Calculated properties

Crystal, Space group, System, measured, Functional, Remark, Result
Pb2FeTaO6 (lead ferrotantalate), "P4/mmm, #123", -, -, WC, not the ground state, magnetization M 0.39 μB/atom
MnFe3Co3, Fmm2, +1.2% uniaxial strain along [010], -, HSE06, -, computed energy gap 0.00 eV
NO2 (nitrogen(IV) oxide), "P-1, #2", -, "NO2 (P21/c): volume 13.54 Å³/atom (228 K, diffraction)", HSE06+D3, -, volume per atom 13.5 Å3/atom
TlNiAlF6, P312, -, -, PBEsol, -, compression modulus 46 GPa
AlIn6Sb7, "R3m, #160", "+2% strain along [0001], no Poisson relaxation", -, PET-OMAD-S (machine-learned potential), -, E(ε) − E(0) 3.430 meV atom⁻¹; uniaxial stress σ (positive in tension) 1.586 GPa
Ti2Hf4SiGe3, "Amm2, #38", under uniaxial strain of +2.4% in the [100] direction, -, SOGGA, -, electronic DOS in a window of about ±0.2 eV centered on the Fermi energy 0.886 states/eV per atom; E(ε) − E(0) 5.492 meV atom⁻¹; uniaxial stress σ (positive in tension) 4.197 GPa
Pd5V, "Cmmm, #65", -2.4% equibiaxial strain in (100), -, PBEsol+DMFT, -, largest persistent d-electron local moment in the paramagnet 1.062 μB; maximum instantaneous local moment of a d shell 2.148 μB; quasiparticle mass enhancement 1/Z 1.648
TlFe5, "P4/mmm, #123", -, -, PBEsol, -, theoretical density 10.44 g cm⁻³; c lattice constant 8.941 Å; average distance from the Tl site to its 14 nearest neighbors 2.877 Å
C27H22N2O, "P-1, #2", P = 2 GPa, -, TASK, -, me* 2.51 m₀
Pt2CoFe3, "P2/m, #10", "(010) in-plane biaxial strain of -3.6%, no out-of-plane cell relaxation", -, PBEsol+DMFT, -, largest persistent d-electron local moment in the paramagnet 2.125 μB; maximum instantaneous local moment of a d shell 2.533 μB
Li2CdSiTe4, I-42m, -, -, PBEsol+D3(BJ), -, Debye temperature from elastic wave velocities 171.0 K
Sn2ZrS2Se4, "Cm, #8", -, -, optPBE-vdW, doubtful: the gap is so narrow that the bands may be inverted, me* 0.93 m₀
Zn2STe, I-42d, -, -, PBEsol, -, elastic stiffness constant C33 86.28 GPa; elastic stiffness constant C44 40.19 GPa; ν_VRH 0.300; longitudinal sound velocity vl (polycrystalline) 4.404 km s⁻¹; polycrystalline transverse sound velocity 2.354 km s⁻¹; Debye temperature from elastic wave velocities 274.5 K
GeSi4, "I4_1/amd, #141", -, "Si0.8Ge0.2 (alloy, Fd-3m): Poisson's ratio 0.235 (polycrystal, n-type, ball milled and hot pressed), nanoindentation hardness 13.7 GPa (polycrystal, n-type, ball milled, spark plasma sintered)", LDA, -, elastic stiffness constant C33 157.7 GPa; elastic stiffness constant C44 77.36 GPa; ν_VRH 0.217; empirical Vickers hardness estimate 9.760 GPa; longitudinal sound velocity vl (polycrystalline) 7.621 km s⁻¹; polycrystalline transverse sound velocity 4.583 km s⁻¹
Co3Pt2Mn, "C2/m, #12", -, -, HISS, -, magnetization M 1.83 μB/atom
NbOBr2, C2, -, -, HSE06+D3, -, a-axis length 14.35 Å; unit-cell parameter b 3.873 Å; c lattice constant 6.988 Å; theoretical density 4.763 g cm⁻³; average nearest-neighbor distance 2.205 Å; β angle of the conventional unit cell 105.2 deg